## h-BN, -1.6% uniaxial strain along [11-20]
rev-vdW-DF2 results
mean transverse strain: 0.138 %

## In2SSeTe, two-dimensional crystal
WC results
density of states within about 0.2 eV of the Fermi level: 0.238 states/eV per atom

## hexagonal BaZrS3 in P6_3/mmc, on the lattice of BaZrSe3
HSEsol results
calculated band gap: 0.99 eV
lab value: unstrained BaZrS3 (Pnma): band gap 1.94 eV (powder)

## monoclinic ordered Hf0.5Zr0.25Ti0.25O2 in Pm, +1.5% biaxial strain in the (010) plane
SevenNet-0+D3(BJ) (machine-learned potential) results
volume: 11.5 Å³ per atom

## infinite-layer CaCoO2 in P4/mmm, -0.8% uniaxial strain along [100]
PBE results
density of states at the Fermi level: 0.765 states/eV per atom
mean Fermi velocity: 2.802 10⁵ m/s
spin polarisation near the Fermi level: -75.39 %
largest spin moment on one atom: 1.786 μB
energy relative to the unstrained cell: 0.487 meV/atom
uniaxial stress, positive in tension: -1.474 GPa

## In8GeSiO16 in P-1, at 6 GPa
PBEsol results
calculated band gap: 1.18 eV

## hexagonal YHf2Zr in P-6m2, at 1 GPa
PBEsol results
calculated band gap: 0.00 eV

## Ba2SeS in P4/mmm
r2SCAN results
remark: without LO-TO splitting
highest zone-center phonon frequency: 151 cm⁻¹

## Cu3Au-type TiZn3, +1% uniaxial strain along [110]
PBEsol results
density: 7.065 g/cm³
mean distance to the nearest neighbour: 2.717 Å
shortest distance from Zn to its first shell of neighbours: 2.717 Å
longest distance from Zn to its first shell of neighbours: 2.753 Å
mean transverse strain: -0.403 %

## hexagonal CrNb3S6 in P6_322, spins alternating (0001) planes
SCAN results
net magnetic moment: 0.00 μB per atom
lab value: CrNb3S6 (sqrt3 x sqrt3 Cr-intercalated 2H-NbS2, P6322): saturation moment per atom 0.29 μB (4.2 K, M(H) magnetometry)

## orthorhombic ordered PbS0.25Se0.75 in Pmm2
rev-vdW-DF2 results
formation energy: -0.59 eV per atom

## trigonal Cu2ScAlO4 in P-3m1
PBEsol results
elastic constant C44: 25.91 GPa
transverse speed of sound in a polycrystal: 3.415 km/s
elastic Debye temperature: 509.2 K

## In3AlO6 in R3
PBE results
hole mass (harmonic mean over directions): 2.424 m_e

## rhombohedral HfVCN in R3m
r2SCAN results
formation energy: -1.21 eV per atom

## monoclinic H2CdO2 in Cm, +1% uniaxial strain along [100]
PBEsol results
lattice constant a: 6.643 Å
lattice constant b: 10.02 Å
lattice constant c: 3.435 Å
density: 4.939 g/cm³
mean distance to the nearest neighbour: 1.250 Å
shortest distance from O to its first shell of neighbours: 0.986 Å
lab value: H2CdO2 (Cm): b = 10.223 Å (X-ray diffraction, on the paper's own axes); unstrained H2CdO2 (γ, monoclinic Im, Cm): density 4.81 g/cm³ (powder, directly measured density, not X-ray)

## Mg3Zn2O5 in R-3m
PBEsol results
volume: 9.5 Å³ per atom

## cubic K2MoCl6 in Fm-3m
PBEsol results
volume: 25.5 Å³ per atom
lab value: volume 26.55 Å³/atom (diffraction)

## tetragonal ordered W0.5Mo0.5O3 in P4mm, -1% biaxial strain in the (001) plane
HSE06@PBE results
calculated band gap: 1.80 eV

## orthorhombic BiTaSe4 in Cmmm
MACE-MPA-0 (machine-learned potential) results
remark: without LO-TO splitting
highest zone-center phonon frequency: 216 cm⁻¹

## trigonal PdAu3Sn in P3m1, -0.75% biaxial strain in the (0001) plane
PET-OMAD-S (machine-learned potential) results
volume: 19.0 Å³ per atom

## triclinic AgTlSTe in P1
PBE results
volume: 31.1 Å³ per atom

## ordered TiCl1.5Br1.5, two-dimensional crystal, +2% biaxial strain in its plane
PBEsol results
remark: doubtful
ionization potential: 5.08 eV

## orthorhombic ScTaB2 in Pmn2_1, -1.5% uniaxial strain along [010]
PET-MAD-S 1.6 (machine-learned potential) results
energy relative to the unstrained cell: 2.859 meV/atom
uniaxial stress, positive in tension: -5.162 GPa

## rhombohedral ordered PbZr0.5Ti0.5O3 in R3m, -1% uniaxial strain along [0001]
AM05 results
mean electron effective mass: 1.15 electron masses

## monoclinic ordered CdSe0.375Te0.625 in Pm, Pm order with 46% unlike pairs
LDA results
formation energy: -0.41 eV per atom

## tetragonal Sr2TiSnO6 in P4/mmm, on the lattice of Ba2TiSnO6
r2SCAN results
calculated smallest direct gap: 3.013 eV

## cubic BaSrZrGeO6 in F-43m
r2SCAN results
density: 6.250 g/cm³
mean distance to the nearest neighbour: 2.119 Å
lattice constant a: 8.017 Å
mean distance from the Ge site to its 6 nearest neighbours: 1.918 Å

## trigonal ordered Si0.5Ge0.5 in P3m1, at 1 GPa
PBE results
lowest optical phonon at the zone centre (negative if imaginary): 56.35 cm⁻¹

## WSSe, sheet, +3% biaxial strain in its plane
AM05 results
energy relative to the unstrained cell: 26.27 meV/atom
mean in-plane stress, positive in tension: 4.411 N/m

## tetragonal ordered Mg0.5Hg0.5Cl2 in P-4m2, at 2 GPa
r²SCAN+D4 results
calculated band gap: 2.55 eV

## CaPb2Zr3O9 in Amm2
MACE-MPA-0 (machine-learned potential) results
lowest optical phonon at the zone centre (negative if imaginary): -56.83 cm⁻¹

## NbMo in Cmmm
PET-OMAD-S (machine-learned potential) results
shear modulus (Hill average): 58.84 GPa
Young's modulus (Hill average): 160.9 GPa
Poisson's ratio (Hill average): 0.367
longitudinal speed of sound in a polycrystal: 5.404 km/s
transverse speed of sound in a polycrystal: 2.474 km/s
elastic Debye temperature: 327.3 K
lab value: Nb0.5Mo0.5 (alloy, bcc, Im-3m): Debye temperature 380 K (calorimetric)